First-principles data

r²SCAN+D4 predicts that C4H6O2 (#14) (at 3 GPa) has a reciprocal of the direction-averaged inverse hole effective mass of 3.358 m₀.
PBEsol predicts that the Ni-Pt-Ag compound NiPt4Ag3 (#156) has a calculated density of 16.02 g/cm^3, a mean distance to the closest neighbouring atom of 2.694 Å, a lattice parameter a of 2.750 Å, a unit-cell parameter c of 18.40 Å and an avg. NN distance at the Ni site (12 neighbors) of 2.685 Å.
r²SCAN+D3(BJ) gives the potassium selenide K2Se5 (#12) (at 1 GPa) a computed minimum direct band gap of 1.412 eV.
r2SCAN gives the Ce-Ni-Pb compound CeNiPb (#194) (remark: doubtful: so small a gap may close between the k-points) a computed band-gap energy of 0.05 eV.
PBEsol+SOC gives WNiCoCu (F-43m) (on the lattice of WRhCoCu) a magnitude of the largest atomic orbital magnetic moment of 0.062 μ_B.
rev-vdW-DF2 predicts that BiSnPS6 (#146) has a volume of 21.9 Å³ per atom.
HSEsol predicts that cubic ZrO2 (#225) has a computed minimum direct band gap of 5.414 eV. As measured, ZrO2 (monoclinic, P21/c) has a smallest direct gap of 5.3 eV (electron energy loss spectroscopy).
rev-vdW-DF2+SOC predicts that the manganese sulfide MnS2 (#164) (+1.2% biaxial strain in the (0001) plane) has a computed band-gap energy of 0.00 eV. Experimentally, unstrained MnS2 (Pa-3) has a band gap of 2.0 eV (approximate value quoted from Zhou et al.).
rev-vdW-DF2 gives MgGeIn2O5 (#156) a volume of 12.8 Å³ per atom.
optB88-vdW predicts that the Cr-Ag compound CrAg5 (#12) has an electronic density of states near the Fermi level (within about 0.4 eV) of 0.357 states/eV per atom and a maximum local spin moment of 3.946 μ_B.
r²SCAN+rVV10 predicts that Sc5BiSiSe3S2 (#8) (remark: doubtful: it includes the strain energy of another functional's geometry) has an E_form of -1.51 eV per atom.
PBEsol predicts that CaHgAs (P63mc) (on the lattice of CaAuAs) has a mean distance to the closest neighbouring atom of 2.761 Å and an avg. NN distance at the Hg site (3 neighbors) of 2.682 Å.
LDA gives the Ir-In compound IrIn4 (#229) an electronic density of states near the Fermi level (within about 0.2 eV) of 0.805 states/eV per atom.
LDA predicts that the strontium aluminum oxide Sr3Al2O6 (#139) (remark: doubtful: it includes the strain energy of another functional's geometry) has an E_form of -3.33 eV per atom. Experiment gives Sr3Al2O6 (Pa-3) a formation enthalpy of -3544.7 kJ/mol (298 K).
MACE-MPA-0 (machine-learned potential) predicts that the Ta-Rh-Ni compound Ta2RhNi8 (#12) has a bulk modulus K of 218 GPa.
HSE12s predicts that hexagonal WC (#187) (+3% uniaxial strain along [11-20], other dimensions held) has a computed band-gap energy of 0.00 eV. In experiments on unstrained WC (P-6m2), the band gap is 0 eV (a metal, no gap).
HSE06 predicts that BaSrPbRuO6 (#216) (remark: not the ground state) has an electronic density of states near the Fermi level (within about 0.2 eV) of 0.092 states/eV per atom, a spin polarization near EF of 5.93 % and a maximum local spin moment of 1.960 μ_B.
r2SCAN predicts that D022 NbAl3 (-1% biaxial strain in the (110) plane) has a lattice parameter a of 3.820 Å, a unit-cell parameter c of 8.492 Å, a calculated density of 4.660 g/cm^3, a mean distance to the closest neighbouring atom of 2.684 Å, a minimum first-shell distance around Al of 2.684 Å and a largest Al–ligand distance in the first coordination shell of 2.856 Å. In experiments on unstrained NbAl3 (DO22, I4/mmm), the density is 4.5 g/cm³ (approximate). In experiments on unstrained NbAl3 (D0_22, I4/mmm), a = 3.841, c = 8.609 Å.
HSE06 predicts that ordered Si0.5Ge0.375Sn0.125 (#38) (at 1 GPa) has a volume of 22.5 Å³ per atom.
PBEsol predicts that the scandium indium yttrium nitride Sc2In3YN6 (#156) has a minimum optical phonon frequency ω_min at the Γ point (imaginary modes negative) of 67.37 cm^-1, a ⟨ε∞⟩ of 9.524 and a static refractive index n(0) averaged over directions of 3.086.
PBEsol gives the copper indium telluride CuInTe2 (#31) (+1.5% biaxial strain in the (001) plane) a volume of 30.0 Å³ per atom. In the lab, unstrained CuInTe2 (I-42d) shows a volume of 29.33 Å³/atom (diffraction).
HSE12s gives Mg2SnGeS6 (#146) a computed minimum direct band gap of 2.321 eV.
PBEsol predicts that the iron cobalt platinum nitride FeCo2PtN (#123) (at 6 GPa) has an electronic density of states near the Fermi level (within about 0.2 eV) of 0.853 states/eV per atom, a spin polarization near EF of -54.53 %, a maximum local spin moment of 2.533 μ_B, a magnetocrystalline anisotropy energy (positive for an easy axis) of -0.040 meV/atom, a MAE density (easy axis if positive) of -0.619 MJ/m³ and an orbital contribution to the magnetic moment of the most magnetic element of 0.033 μ_B.
SCAN gives Mn2RuGa (P4/mmm) (at 8 GPa) an electronic density of states near the Fermi level (within about 0.4 eV) of 0.478 states/eV per atom and a maximum local spin moment of 3.499 μ_B.